First-principles data

PBEsol predicts that MgZnO2 (space group #47) (remark: doubtful) has a hole mass (harmonic mean over directions) of 1.437 m_e.
PBE+D3(BJ) gives a Bi dopant on a Ge site in GeSiO4 (space group #5) (on 1 of 6 sublattice sites) a calculated widest gap near the Fermi level of 2.663 eV and a calculated gap between filled and empty levels of 0.529 eV.
PBE+D3 predicts that a neutral N vacancy (next to 3 Si) in GeSi5N8 (space group #82) (periodic cell with 28 atoms) has a calculated widest gap near the Fermi level of 1.132 eV and a calculated gap between filled and empty levels of 0.158 eV.
HSE06@PBE predicts that a (110) slab of zinc-blende GaN (space group #216) (d_slab = 9.6 Å) has an electron affinity of 4.03 eV. Measurements on GaN (wurtzite, P63mc) find an electron affinity of 4.1 eV (298 K).
r2SCAN gives a (11-20) slab of CoSe (space group #194) (d_slab = 3.5 Å) (remark: doubtful: it includes the strain energy of another functional's geometry) a surface energy of 0.08 J/m².
PET-OMat-S (machine-learned potential) gives neutral H at an interstitial site in ZrAl3-type Pd3Tl (Pd-rich limit, 32-atom supercell) a formation energy of -0.45 eV.
MACE-MPA-0 (machine-learned potential) predicts that a Pb dopant on an Al site (next to 2 As and 2 P) in Ga3Al3P5As (space group #1) (on 1 of 6 sublattice sites) has a substitution energy of 2.24 eV.
HSE06 gives KNaAu2S2 (space group #38) a calculated band gap of 2.91 eV.
vdW-DF2 gives a (010) slab of M'-YTaO4 (space group #13) (d_slab = 10.8 Å) an ionization energy of 7.76 eV.
WC gives a Zn dopant on a Li site in tetragonal LiInO2 (on 1 of 8 sublattice sites) (remark: doubtful: it includes the strain energy of another functional's geometry) a substitution energy of 2.51 eV.
revPBE predicts that a (11-20) slab of InGaAlP3 (space group #156) (d_slab = 8.0 Å) has an electron affinity of 3.94 eV.
PBE predicts that an Al dopant on a Sn site in a sheet of SnBiSbTe4 (on 1 of 4 sublattice sites) (remark: doubtful: the moment doesn't fit the electron count, so bands are partly filled on this k-mesh) has a net spin moment of the cell of 0.770 μB and a largest spin moment on one atom of 0.092 μB.
AM05 predicts that a (10-10) slab of Zr2NbC2N (space group #164) (d_slab = 8.4 Å) has a density of states within about 0.2 eV of the Fermi level of 0.418 states/eV per atom.
PBEsol gives the (010) surface of HfTiSi2 (space group P21/m) (9.3 Å film) a density of states within about 0.2 eV of the Fermi level of 0.481 states/eV per atom.
rev-vdW-DF2 gives a sheet of In5GaSe4S2 (space group Cm) (1 layer) a cleavage energy of 0.25 J/m².
PBE+D3(BJ) predicts that InGaN2 (space group #156) (remark: doubtful: it includes the strain energy of another functional's geometry) has a formation energy of -0.31 eV per atom.
revPBE predicts that Sn2GeSi21 (space group Cm) has a calculated band gap of 0.31 eV.
LDA gives a (100) slab of Al2Cu (space group #12) (d_slab = 13.4 Å) a surface energy of 1.09 J/m².
SCAN gives B substituting for C in C (space group Fd-3m) (1 in 54) a calculated widest gap near the Fermi level of 4.311 eV and a calculated gap between filled and empty levels of 0.000 eV. In the lab, undoped C (diamond, Fd-3m) shows a band gap of 5.45 eV.
PET-MAD-S 1.6 (machine-learned potential) predicts that PdSe2 (space group Pa-3) has a volume of 20.5 Å³ per atom. In experiments on PdSe2 (Pbca), the volume is 21.20 Å³/atom (diffraction).
r2SCAN+rVV10 gives a (11-20) slab of InAlP2 (space group #160) (d_slab = 4.0 Å) an electron affinity of 3.60 eV.
r2SCAN gives a N dopant on a C site (site 2 of 2) in Si3CGe2 (space group #8) (on 1 of 6 sublattice sites) a density of states within about 0.4 eV of the Fermi level of 0.080 states/eV per atom.
rSCAN gives a (10-10) slab of wurtzite GaAs (d_slab = 6.9 Å) a calculated smallest direct gap of 1.473 eV. Measurements on bulk GaAs (zincblende, F-43m) find a band gap of 1.42 eV (300 K, spectroscopic ellipsometry).
LDA gives TaMoN2 (space group #164) a density of states within about 0.4 eV of the Fermi level of 0.367 states/eV per atom.